With r2SCAN, we obtain for Ge₂SiN₄ (I-42d) (-2.25% biaxial strain in the (100) plane) a V/N of 10 Å³ per atom.
Calculations on rutile TiO₂ with GFN1-xTB (tight binding) yield a V/N of 9 Å³ per atom. Experimentally, TiO2 (P42/mnm) has a volume of 10.41 Å³/atom (diffraction).